How well do first-principles methods describe Mn3CoSi (P213)?

Lattice constant a. Calculations give 5.97 Å with DFT (PBEsol). Experiment gives 6.26 Å and 6.245 Å (295 K, Guinier X-ray powder diffraction).